Simulation summary

SnB2O3F2 (P3) by HSE06 hybrid DFT -> calculated band-gap energy 5.78 eV [experiment: SnB2O3F2 (P31m): band gap = 5.1 eV (powder, UV-vis reflectance)]
2H-copper scandium oxide (P6₃/mmc, #194) by DD-r2SCANH with spin-orbit coupling -> calculated band-gap energy 4.01 eV [experiment: CuScO2 (phase not stated): band gap = 3.5 eV]
Al₄Ru₃Li (P4/mmm, #123) by r2SCAN meta-GGA -> calculated band-gap energy 0.00 eV
WY₆O₁₂ (R-3, #148) by r2SCAN+rVV10 -> calculated band-gap energy 3.46 eV
CsTaF₆ (cesium hexafluorotantalate) (R-3, #148) by HSE06 hybrid DFT -> calculated band-gap energy 8.69 eV
Sr₃O₄ (C2/m, #12) by DD-r2SCANH with spin-orbit coupling -> calculated band-gap energy 6.40 eV
Al₂MgTe₄ (I-42m, #121) by DD-RSH-CAM with spin-orbit coupling -> calculated band-gap energy 2.38 eV
CrLaF₆ (R-3, #148) by r2SCAN meta-GGA -> calculated band-gap energy 3.60 eV
MoLiS₂ (P-1, #2) by r2SCAN+rVV10 -> calculated band-gap energy 1.16 eV
delafossite copper gallium oxide by an optimally tuned hybrid with spin-orbit coupling -> calculated band-gap energy 2.96 eV [experiment: band gap = 2.55 eV (powder, optical absorption)]
PbC4O4 (P4/mmm) by DD-r2SCANH with spin-orbit coupling -> calculated band-gap energy 2.71 eV
CrKSe₂ (R-3m, #166) by r2SCAN meta-GGA -> calculated band-gap energy 1.23 eV
PtZnTeO₆ (P321, #150) by r2SCAN meta-GGA -> calculated band-gap energy 1.85 eV
CoPS (Pmn21) by DD-r2SCANH -> calculated band-gap energy 0.76 eV [experiment: CoPS (pyrite-type derivative, tetragonal): band gap = 0.4 eV (298 K)]
CoRhAl2 (Fm-3m) by r2SCAN meta-GGA -> calculated band-gap energy 0.00 eV
AuCa (Pm-3m, #221) by DFT (PBEsol) -> calculated band-gap energy 0.00 eV
Li2HfO3 (C2/c) by HSE06 hybrid DFT -> calculated band-gap energy 6.02 eV
Cs2Ba2NH3 (R-3m) by G0W0 with spin-orbit coupling -> calculated band-gap energy 2.07 eV
ZrLaNaO₄ (Pnma, #62) by HSE06 hybrid DFT -> calculated band-gap energy 5.48 eV
In₂Zn₄O₇ (P6₃/mmc, #194) by r2SCAN meta-GGA -> calculated band-gap energy 1.13 eV
cadmium tin phosphide chalcopyrite by HSE06 hybrid DFT -> calculated band-gap energy 1.17 eV [experiment: band gap = 1.17 eV (chalcopyrite)]
cubic perovskite cesium germanium chloride by HSE06 hybrid DFT -> calculated band-gap energy 1.26 eV
CdBaLi₈ (R3m, #160) by r2SCAN+rVV10 -> calculated band-gap energy 0.00 eV
Ba₂B₃S₆Br (P-1, #2) by DD-RSH-CAM with spin-orbit coupling -> calculated band-gap energy 4.87 eV
Rb₂AsCl₅ (I4mm, #107) by HSE06 hybrid DFT -> calculated band-gap energy 4.11 eV
KP₂N₃F₂ (P-6, #174) by r2SCAN meta-GGA -> calculated band-gap energy 3.76 eV
K2AgAsCl6 (I4/m) by HSE06 hybrid DFT -> calculated band-gap energy 2.52 eV
BiLi₃Te₃ (R3c, #161) by HSE06 hybrid DFT -> calculated band-gap energy 1.98 eV
LaBa₂N₂H (P-3m1, #164) by HSE06 hybrid DFT -> calculated band-gap energy 1.61 eV
LiGe₂Cl₃ (P-3m1, #164) by HSE06 hybrid DFT -> calculated band-gap energy 1.22 eV
Ti6Si2B (P-62m) by r2SCAN+rVV10 -> calculated band-gap energy 0.00 eV
YAu3F6 (P-31m) by HSE06 hybrid DFT -> calculated band-gap energy 2.17 eV